Formula; Space group; System; measured; Theory; Remark; Result
PbHgTe2; C2/m; -; -; DFT (PBEsol); -; volume 30.1 A^3/atom
AuI; Cmcm; -; AuI (P42/ncm): formation enthalpy = 0 eV/atom (powder, 298.15 K, evaluated thermochemical table); BEEF-vdW; doubtful: it relaxed to a cell whose proportions differ from the given one's by over 8%; formation energy per atom -0.24 eV per atom
Ag2FeSnS4; Fmm2; -; -; HSEsol; -; calculated band gap 1.36 eV
In2VF6; C2/m; -; -; DFT (PBEsol); -; largest local spin magnetic moment μ_spin 1.059 Bohr magnetons
Ga2BiSb; P-4m2; ordered P-4m2 structure with 67% unlike-atom pairs; -; MS1; doubtful: it includes the strain energy of another functional's geometry; total energy minus that of the P-4m2 configuration in which 17% of pairs are unlike 0.693 meV atom⁻¹
wolframite-type MgWO4; -; ε = +1.5% along [100], all other strain components zero; -; mBJ; -; harmonic mean of the directional hole effective masses 2.954 m₀
Sn3SeTe2; P-3m1; +0.5% strain applied along the [0001] axis; -; LAK; -; volume 33.0 A^3/atom
C2H18HgN2O12S2; P-1; at 1 gigapascals; -; rVV10; doubtful: the cell isn't fully relaxed; volume 9.0 A^3/atom
Ca2Pd6Ga; C2/m; ε = +2% along [100], all other strain components zero; -; HSE06 hybrid DFT; -; "electronic density of states near the Fermi level (within about 0.2 eV) 0.245 states/eV per atom; strain energy 3.134 meV atom⁻¹; uniaxial tensile stress (negative in compression) 2.674 GPa"
Cs2LiInCl6; Fm-3m; at the lattice parameters of Cs2LiFeCl6; -; r2SCAN meta-GGA; -; CBM effective mass 0.55 m₀
CaO2; Fm-3m; -; -; AM05; doubtful: it includes the strain energy of another functional's geometry; relative total energy (I4/mmm phase taken as zero) 657.6 meV atom⁻¹
Sr3Cu2Zn2Sb4; P-3m1; -; -; DFT (PBEsol); -; bulk modulus B0 51 GPa
TiSnSSe3; Cm; biaxial ε∥ = +1%, (100) plane; -; r²SCAN-L; -; electronic density of states near the Fermi level (within about 0.2 eV) 0.289 states/eV per atom
Ba2Zn7Cd; P-4m2; -1% uniaxial strain along [110]; -; r2SCAN meta-GGA; -; volume 22.7 A^3/atom
Ba4Zr3O10; I4/mmm; -; -; MACE-MPA-0 (machine-learned potential); -; "elastic tensor component C44 55.58 GPa; Poisson's ratio (Hill) 0.273; polycrystalline longitudinal sound velocity 6.065 km/s; transverse elastic wave velocity in the polycrystal 3.387 km/s; Debye temperature (elastic) 442.5 K"
Sc5SiSe4S; C2/m; biaxial ε∥ = -2%, (001) plane; -; DFT (PBEsol); -; "electronic density of states near the Fermi level (within about 0.4 eV) 0.225 states/eV per atom; strain energy 9.600 meV atom⁻¹; average in-plane stress (tensile positive) -3.758 GPa"
C5H4I2OS2; C2/c; -; -; r²SCAN+D3(BJ); -; volume 16.1 A^3/atom
Cu2CrSiSe4; Pmn21; biaxial ε∥ = +1.2%, (100) plane; -; DFT (PBEsol); -; net magnetization 0.50 μB per atom
Mn4NiCu5; P3m1; -; -; MACE-MPA-0 (machine-learned potential); not the ground state; "G_VRH 43.70 GPa; VRH-averaged elastic modulus E 112.5 GPa; elastic tensor component C11 133.9 GPa; elastic tensor component C12 59.61 GPa; elastic tensor component C13 47.78 GPa; elastic tensor component C33 227.4 GPa"
Hf3VMoC5; Cm; at the lattice parameters of Ti3VMoC5; -; r²SCAN+SOC; -; electronic density of states near the Fermi level (within about 0.2 eV) 0.260 states/eV per atom
GaAl2As3; P3m1; biaxial ε∥ = +2.4%, (0001) plane; -; TPSSh; -; calculated band gap 1.49 eV
chalcopyrite ZnSiP2; I-42d; -2.4% (110) biaxial strain, out-of-plane dimension fixed; unstrained ZnSiP2 (I-42d): electron mass = 0.11 m_e; HSE06 hybrid DFT; -; CBM effective mass 0.32 m₀
ZrTiO4; Pmmm; +2.4% uniaxial strain along [010]; unstrained ZrTiO4 (alloy, Pbcn): band gap = 3.65 eV (diffuse reflectance at room temperature); PBE0; -; calculated band gap 4.14 eV
ScIn2AlN4; P4/mmm; -; -; SCAN; -; harmonic mean of the directional hole effective masses 0.449 m₀